First-principles data

caesium hexafluorohafnate (Cs₂HfF₆) in Fm3̄m, cubic (at a pressure of 5 GPa) was studied in mBJ+SOC (remark: doubtful), where its hole conductivity effective mass (directional harmonic mean) equals 5.927 m_0.

Within DFT-LDA, rock-salt TaC in Fm-3m (-1.5% uniaxial strain along [111]) (remark: doubtful: it includes the strain energy of another functional's geometry) is found to have an energy relative to the unstrained structure of 0.186 meV per atom.

Within DFT (PBEsol), lithium scandium oxide (LiScO₂) in P4₁2₁2, tetragonal is found to have a bulk modulus K of 69 GPa.

MoSeTe in P6̄m2, hexagonal was studied in PBE+D3(BJ), where its wavenumber of the lowest-lying optical phonon at the Brillouin zone centre (negative if imaginary) equals 31.53 1/cm.

nickel (Ni) (at a pressure of 3 GPa) was studied in r2SCAN meta-GGA, where its theoretical band gap equals 0.00 eV. Experimentally, Ni (Fm-3m) at ambient pressure has a band gap of 0 eV (a metal, no gap).

Within HSE06@PBE, InAl2As2Sb in Cm is found to have a theoretical band gap of 1.23 eV.

Within GFN1-xTB (tight binding), Ti₄CN₃ in C2/m, monoclinic is found to have a bulk modulus K of 243 GPa.

Fe₇Pt₈Ni in Cmmm, orthorhombic (-3% isotropic strain within the (001) plane) was studied in DFT (PBEsol), where its distance from Pt to its farthest first-shell neighbor equals 2.749 Å and its lattice strain Δd/d0 of the (001) planes equals 2.467 %.